Formula, Symmetry, Case, expt., Functional, Remark, Mean atomic volume [Å³ per atom]
cubic LiRhAl2, Fm-3m, -, volume 13.35 Å³/atom (diffraction), PET-OMat-S (machine-learned potential), -, 14
tetragonal BaTiO3, P4mm, under biaxial strain of -1.5% in the (001) plane, unstrained BaTiO3 (P4mm): volume 12.86 Å³/atom (diffraction), PET-OMAD-S (machine-learned potential), -, 13
Cd3Zn5, Pmm2, at 6 GPa, -, LDA, doubtful: it relaxed to a cell whose proportions differ from the given one's by over 8%, 15
rhombohedral MoSTe, R3m, under biaxial strain of -1.2% in the (0001) plane, -, vdW-DF-cx, -, 21
Fe4C, Pm-3m, no spin, -, PBE, -, 10
Be4TeO7, F-43m, at 12 GPa, Be4TeO7 (F-43m) at ambient pressure: volume 9.06 Å³/atom (diffraction), PET-OMat-S (machine-learned potential), -, 9
cubic Li2CuSn, F-43m, -, volume 15.49 Å³/atom (diffraction), PBEsol, -, 15
trigonal CoZnO2, P3m1, in the ferromagnetic phase, -, PBE, -, 12
Rb6O2ClI, P4/mmm, -, -, MACE-MPA-0 (machine-learned potential), -, 34
rhombohedral W4SeS7, R3m, under biaxial strain of +1% in the (0001) plane, -, GFN1-xTB (tight binding), -, 17
orthorhombic BaTeF6, Fdd2, -, volume 16.11 Å³/atom (diffraction), PET-OMat-S (machine-learned potential), -, 17
rhombohedral GaAlPSb, R3m, -, -, r2SCAN, -, 24
tetragonal YCuCoP2, I-4m2, uniaxial [001] strain of -4.5%, -, PBE, -, 14
HfNbN2, P-3m1, -, -, PBEsol, -, 11
tetragonal ZrTi4N5, I4/m, -, -, GFN1-xTB (tight binding), -, 9
CdMg4S3Se2, R3m, -, -, PBEsol, -, 24
orthorhombic GaB5As6, Pmm2, -, -, PBEsol, -, 15
orthorhombic Cd5Se4Te, Imm2, -, -, PBEsol, -, 29
orthorhombic SiGe, Imm2, -, -, GFN1-xTB (tight binding), -, 24
trigonal TaSi5C6, P3m1, under biaxial strain of -1.6% in the (11-20) plane, -, PBEsol, -, 11
monoclinic Al6N5As, Cm, -, -, PET-OMat-S (machine-learned potential), -, 12
LaPb2TaO6, R-3, R-3 order with 64% unlike pairs, -, MACE-MPA-0 (machine-learned potential), -, 16
cubic GeSiO4, F-43m, -, -, SevenNet-0 (machine-learned potential), -, 19
Sn2Si4C5Ge, P3m1, -, -, rev-vdW-DF2, -, 14